BEEF-vdW run on thallium lead iodide [Cmcm] finished: calculated band gap = 2.28 eV; vs experimental value: band gap = 2.25 eV (single crystal)
HISS run on Ga₄SnSe₇ [Pc], geometry: r2SCAN-rVV10 finished: calculated band gap = 2.94 eV; vs experimental value: band gap = 2.55 eV
PBE0 run on orthorhombic lithium thiogallate, r²SCAN-relaxed geometry finished: calculated band gap = 4.94 eV; vs experimental value: band gap = 4.15 eV
HSE06 run on tetragonal CsAuI₃ perovskite finished: calculated band gap = 1.42 eV; vs experimental value: optical gap = 1.31 eV (distorted perovskite, optical reflectivity)
CAM-B3LYP run on Bi₇O₅F₁₁ [C2], r²SCAN-relaxed geometry finished: calculated band gap = 8.25 eV; vs experimental value: band gap = 4.05 eV (UV-vis diffuse reflectance)
r2SCANh run on Ba₂V₂Te₂O₁₁ [P2₁/m], r²SCAN-relaxed geometry finished: calculated band gap = 4.34 eV
r2SCAN run on gamma-copper(I) iodide [F-43m] finished: calculated band gap = 1.60 eV; vs experimental value: band gap = 3.06 eV (sphalerite, 298 K)
rev-vdW-DF2 run on high-temperature Ru₂Ge₃ finished: calculated band gap = 0.38 eV; vs experimental value: band gap = 0.34 eV (tetragonal high-temperature phase, high-temperature phase, gap derived from resistivity, resistivity vs temperature)
G0W0 from r2SCAN run on InPS4 [I-4], on the r2SCAN structure finished: calculated band gap = 3.95 eV; vs experimental value: band gap = 3.44 eV
GLLB-SC run on gallium nitride, r²SCAN-relaxed geometry finished: calculated band gap = 3.22 eV; vs experimental value: band gap = 3.4 eV (hexagonal)
PBE0 run on Sr-122 [I4/mmm] finished: calculated band gap = 1.00 eV
LAK run on defect chalcopyrite cadmium indium telluride finished: calculated band gap = 1.34 eV; vs experimental value: band gap = 1.15 eV (indirect)